crystal; symmetry; case; method; result; experimental value
Mn4Fe3RuNi4Ga4; P-43m; -; PBEsol; E_f -0.19 eV/atom; -
Pd6Y2B; No. 225; -; r2SCAN-L; electronic DOS in a window of about ±0.4 eV centered on the Fermi energy 0.410 states/eV per atom; -
RhCa3Sr (001); No. 2; 14.1 Å slab; r2SCAN+SOC; electron work function 2.62 eV; -
CoC4N2H8O4; No. 12; Va_C⁰ (3-fold site), simulation box of 38 atoms; r²SCAN; "net spin magnetic moment per cell 6 μB; highest spin magnetic moment among all atomic sites 2.572 μB"; -
Pd13Te3; No. 227; Cd_Pd (next to 10 Pd and 4 Te), on 1 of 26 sublattice sites; r2SCAN+SOC; electronic DOS in a window of about ±0.4 eV centered on the Fermi energy 0.549 states/eV per atom; -
Al2CS; No. 115; P_C, on 1 of 8 sublattice sites; r²SCAN; "calculated largest Eg near the Fermi energy 0.953 eV; calculated E_gap (HOMO-LUMO) 0.000 eV"; -
CsCl-type RbH; -; -; r²SCAN; lattice parameter along the a axis 3.571 Å; -
α-Zn3BPO7; -; -; PBEsol; cell volume per atom 11.0 Å³ per atom; volume 10.90 Å³/atom (diffraction)